| Crystal | Symmetry | Case | Functional | Remark | Atomic volume [Å^3/atom] | measured |
|---|---|---|---|---|---|---|
| Ga7N2As3Sb2 | R3m, rhombohedral | 1 GPa | DFT-PBEsol | - | 20.5 | - |
| Pb2ZnGe2O7 | P-421m, tetragonal | - | DFT-PBEsol | - | 15.1 | - |
| TaHf7N4 | P3m1, trigonal | (0001) biaxial strain, ε = +1.6% | hybrid DFT (HSE06) | - | 15.6 | - |
| ZrMn2Zn3 | P4/mmm | - | N12 | - | 14.7 | - |
| Be2Zn3S4Te | R3m | - | DFT (r2SCAN) | - | 19.1 | - |
| TaSi5CGe5 | P3m1, trigonal | - | MS0 | - | 19.7 | - |
| orthorhombic KAlO2 | - | (001) biaxial strain, ε = +0.8% | r2SCAN+rVV10 | - | 14.2 | unstrained KAlO2 (Pbca): volume = 14.35 Å³/atom (300 K, diffraction) |
| In5Al2P5As2 | Imm2, orthorhombic | - | SevenNet-0+D3(BJ) (machine-learned potential) | - | 24.6 | - |
| WS2 | R-3m | - | HSE06+D3(BJ) | - | 16.5 | WS2 (R3m): volume = 17.74 Å³/atom (diffraction) |
| Mg2Sn2SbPAs2 | P1, triclinic | - | SevenNet-0 (machine-learned potential) | - | 29.2 | - |
| Xe | Im-3m | at 3 GPa | DFT (LDA) | - | 40.6 | - |
| pyrochlore Sc2Si2O7 | - | - | DFT-PBEsol | - | 9.1 | Sc2Si2O7 (C2/m): volume = 11.47 Å³/atom (diffraction) |
| Nb2Ni | Fmmm, orthorhombic | atomic ordering with Fmmm symmetry | DFT-PBEsol | - | 15.1 | - |
| TaCu5 | P-62m, hexagonal | - | DFT (r2SCAN) | - | 12.6 | - |
| WCo3Si4 | R3, rhombohedral | - | DFT-PBEsol | - | 11.8 | - |
| C16H28N2O2Zn | C2, monoclinic | - | r2SCAN+D3(BJ) | - | 8.5 | volume = 8.84 Å³/atom (110 K, diffraction) |
| Hf3ZrSe3Te5 | P3m1, trigonal | 1 GPa | HSE06+D3(BJ) | - | 25.6 | - |
| α-quartz SiO2 | P3221 | - | DFT (r2SCAN) | - | 12.7 | volume = 12.58 Å³/atom (diffraction) |
| Ti4CdAg | Pmmn, orthorhombic | - | HISS | - | 17.7 | - |
| LuAu2 | P6/mmm | - | OFR2 | - | 20.0 | - |
| Pd5SnPb | P4/mmm, tetragonal | -1% [001] uniaxial strain | DFT-PBEsol | - | 17.4 | - |
| Nb8Au | I4/mmm, tetragonal | - | SevenNet-0 (machine-learned potential) | - | 18.3 | - |
| Ti3Pd2PtIn3 | P-62m, hexagonal | +1.2% [0001] uniaxial strain | DFT (r2SCAN) | - | 17.7 | - |
| GaSF | Amm2, orthorhombic | - | SevenNet-l3i5+D3(BJ) (machine-learned potential) | doubtful: it relaxed to a cell whose proportions differ from the given one's by over 8% | 18.1 | - |
| CrIr2 | I4/mmm, tetragonal | - | DFT-PBEsol | - | 13.2 | - |
| VAg2 | Cmcm, orthorhombic | - | MACE-MPA-0 (machine-learned potential) | - | 17.0 | - |
| PdV2S6 | C2/m | - | rev-vdW-DF2 | - | 17.0 | - |
| Mo2IrO6 | P-3m1, trigonal | - | DFT-PBEsol | not the ground state | 9.8 | - |
| USi3 | Pm-3m, cubic | - | OFR2 | - | 15.9 | volume = 16.36 Å³/atom (diffraction) |
| Zn2CdHg2Se2Te3 | P1, triclinic | Cm site ordering, fraction of unlike pairs = 46% | Stillinger-Weber (force field) | - | 29.2 | - |
| MnCu3Zn4 | P4/mmm | -0.75% biaxial strain in the (100) plane | DFT (r2SCAN) | doubtful | 12.9 | - |
| KBaSrO6At | F-43m | - | PET-MAD-S 1.6 (machine-learned potential) | - | 16.7 | - |